We ran r2SCAN on CsRb2Ag3As2 (R-3m) and found that its atomic volume is 30.9 Å3/atom.

We ran PBEsol on Ti3Ni3GeSi2 (P-62m) and found that its atomic volume is 13.1 Å3/atom.

When V4InC2Sb (P-6m2) is calculated with PET-OMAD-S (machine-learned potential), the atomic volume is 13.1 Å3/atom.

We ran r2SCAN on La5InSe4 (I4/m) and found that its atomic volume is 30.0 Å3/atom.

We ran PBEsol on KAg3Te2 (C2/m) and found that its atomic volume is 26.6 Å3/atom. In the lab, it shows a volume of 27.66 Å³/atom (diffraction).

When BaZn2AlGe (I4mm) is calculated with r²SCAN+SOC, the atomic volume is 22.0 Å3/atom.

We ran vdW-DF2 on Y3Cu2Au (P4/mmm) and found that its atomic volume is 23.3 Å3/atom.

When V2AgO6 (P-1) is calculated with PBEsol, the atomic volume is 13.4 Å3/atom.

We ran HSE06 on CsKC2 (Pnma) and found that its atomic volume is 27.6 Å3/atom.

We ran MACE-MPA-0 (machine-learned potential) on CaMgB8 (Pmn2_1) and found that its atomic volume is 9.4 Å3/atom.

We ran HSE06 on FePtCo2Mn8 (Pm) (remark: doubtful: the cell isn't fully relaxed) and found that its atomic volume is 15.2 Å3/atom.

When Cs2K2CdAsP (R3m) is calculated with PBEsol, the atomic volume is 40.8 Å3/atom.

We ran r2SCAN on half-Heusler YbPdBi and found that its atomic volume is 25.1 Å3/atom.

When CsKPdH6 (F-43m) is calculated with r2SCAN, the atomic volume is 18.0 Å3/atom.

When PdNb2Te6 (C2/m) is calculated with r²SCAN+rVV10, the atomic volume is 27.3 Å3/atom.

When MgPt2Ni (I4/mmm) is calculated with SevenNet-l3i5 (machine-learned potential), the atomic volume is 14.6 Å3/atom.

When ordered LaRuIrAs1.5P0.5 (C2) is calculated with r2SCAN, the atomic volume is 19.1 Å3/atom.

We ran r²SCAN+rVV10 on rhombohedral CrCl3 and found that its atomic volume is 21.9 Å3/atom. When CrCl3 (P3212) is measured, the volume is 22.60 Å³/atom (diffraction).

We ran HSE06 on CuTa2O6 (Imm2) and found that its atomic volume is 12.1 Å3/atom.

When RbAuC2 (P4/mmm) is calculated with PET-OMat-S (machine-learned potential), the atomic volume is 27.8 Å3/atom.

When Ta2NbW5 (I4/mmm) is calculated with PET-MAD-S 1.6 (machine-learned potential), the atomic volume is 16.6 Å3/atom.

When NbSnPb (Cc) is calculated with HSE06, the atomic volume is 23.1 Å3/atom.

When Cs3Ag2Cl3I2 (I4/mmm) is calculated with HSE06, the atomic volume is 42.3 Å3/atom.

We ran PBEsol on ordered Hg0.2Zn0.8S0.8Se0.2 (Imm2) and found that its atomic volume is 21.0 Å3/atom.

We ran HSE06 on LaGaAl2O6 (P-1) and found that its atomic volume is 12.3 Å3/atom.

We ran r2SCAN on HfNi3Zn2 (P-3m1) and found that its atomic volume is 12.9 Å3/atom.

We ran r2SCAN on Cd6S2Se3Te (P31m) and found that its atomic volume is 28.6 Å3/atom.

When La3CoAl3Si2 (P-62m) is calculated with r2SCAN, the atomic volume is 21.7 Å3/atom.

We ran PET-OMat-S (machine-learned potential) on LaFeSi3 (I4mm) and found that its atomic volume is 17.1 Å3/atom.

We ran rev-vdW-DF2 on Bi2In2Sb2Se9 (C2/m) and found that its atomic volume is 27.4 Å3/atom.

When Mg2CdSe2Te (Cmc2_1) is calculated with r2SCAN, the atomic volume is 29.2 Å3/atom.

We ran HSE06 on ordered In0.2Ga0.8As (I-4m2) and found that its atomic volume is 24.0 Å3/atom.